DFT results

Compound, Symmetry, System, Theory, Remark, Magnetic moment per atom [μ_B/atom], measured
PdNi3, R-3m, -, vdW-DF2, -, 0.52, "Ni0.75Pd0.25 (alloy, Fm-3m): saturation moment per atom 0.59 μB"
Co6Fe6NiPt, Amm2, -, DFT-PBEsol, -, 1.82, -
(100)-oriented As2CrCuSr surface, I-4m2, 4.0 Å film, DFT-PBEsol, -, 0.60, -
CoNi3Si4Yb2, C222, -, TM, 4f moments left out, 0.07, -
(0001)-oriented Sn2V surface, P6422, 9.7 Å film, DFT-PBEsol, doubtful, 0.19, -
AlCoCu, P21/m, -, PBEsol+SOC, -, 0.45, -
(101)-oriented Cu2F8Zr surface, I422, 9.4 Å film, HISS, -, 0.18, -
FePt5, P-62m, -, hybrid DFT (HSE06), -, 0.95, -
(010)-oriented Cr5Fe3 surface, Cmmm, 3.9 Å film, r2SCAN+rVV10, "doubtful: the cells may be in different spin or electronic states, so their differences needn't come from the stated change", 1.00, -
(101)-oriented Pd2Ti3 surface, P4/mmm, 11.2 Å film, DFT (r2SCAN), doubtful, 0.26, -
(110)-oriented Fe2MnNi surface, P4mm, 5.2 Å film, DFT (r2SCAN), -, 2.61, -
(101)-oriented Ag2Gd surface, I4/mmm, 13.7 Å film, DFT-PBEsol, -, 2.38, -
(11-20)-oriented F6GaInMn surface, P312, 8.1 Å film, r2SCAN+rVV10, -, 0.56, -
Ti3W2Zn, -, "(110) thin film, about 9 Å thick, with V for the outermost Ti", DFT-PBEsol, -, 0.09, -
Hf2Ti2Mn3Ir, Pmmm, -, DFT-PBEsol, -, 0.14, -
Zr2TaFe, P4mm, "(110) surface, 4.4 Å film", hybrid DFT (HSE06), -, 0.08, -
V2Pt3Se5Te5, Cm, -, r2SCAN+rVV10, -, 0.15, -
(0001)-oriented Co3La3Sb surface, P63/m, 8.5 Å film, hybrid DFT (HSE06), -, 0.47, -
1T-vanadium(II) bromide, -, "two-dimensional crystal, 4 layers", LAK, not the ground state, 1.00, -
CuFeSb, P4/nmm, "(100) surface, 9.6 Å film", hybrid DFT (HSE06), -, 1.01, -
NiSb2Tb, P4/nmm, -, DFT-PBEsol, -, 1.47, -
Rh2CoAl3, P4/mmm, "(101) surface, 11.1 Å film", LDA (VWN), -, 0.00, -
vanadium(III) oxyfluoride, P41212, -, r2SCAN+D3(BJ), -, 0.67, -
(001)-oriented dicobalt germanide surface, P4/nmm, 5.8 Å film, hybrid DFT (HSE06), -, 1.04, -
(111)-oriented L12 Co3Pd surface, -, 4.1 Å film, v2-sregTM, -, 1.46, -
cesium manganese bromide, P63/mmc, -, DFT-PBEsol, not the ground state, 1.00, -
Fe4NbPt5, P4/mmm, -, MGGAC, -, 1.44, -
(100)-oriented Fe2Ir surface, C2/m, 8.3 Å film, HISS, -, 2.53, -
Au5Co, -, "(101) thin film, about 11 Å thick ({331} on the underlying cubic axes)", DFT-PBEsol, -, 0.32, -
Ge3O8V, Immm, -, DFT (r2SCAN), -, 0.08, -
(100)-oriented CoIr2 surface, C2/m, 4.7 Å film, PBEsol+SOC, -, 0.53, -
(11-20)-oriented AlCoNiPt surface, R3m, 5.4 Å film, DFT (r2SCAN), -, 0.61, -